Simulation summary

crystal  symmetry  system  functional  remark  volume [Å³ per atom]  lab value
NbCu2Al  No. 123  -  r2SCAN meta-GGA  -  14  -
Ba2RuFeO6  P4/mmm  P4/mmm order with 33% unlike pairs  PET-OMat-S (machine-learned potential)  -  13  -
C18H12F4  No. 2  ε_[010] = -1%, uniaxial  r²SCAN+D3(BJ)  -  10  unstrained C18H12F4 (P-1): volume 10.41 Å³/atom (183 K, diffraction)
Pu2O2S  No. 164  ε_[0001] = +0.8%, uniaxial  HSE12s  -  18  unstrained Pu2O2S (P-3m1): volume 18.13 Å³/atom (diffraction)
stannite-type Cu2ZnGeSe4  -  +1% (100) biaxial strain  DFT (PBEsol)  -  22  unstrained Cu2ZnGeSe4 (I-42m): volume 21.73 Å³/atom (diffraction)
Fe2Ge4SeTe5  C2/m  -  DFT (PBEsol)  -  23  -
CrCu2Pd  No. 225  -  PET-OMat-S (machine-learned potential)  not the ground state  14  -
C2H6Zn  No. 14  P = 4 GPa  HSE06+D3  -  8  -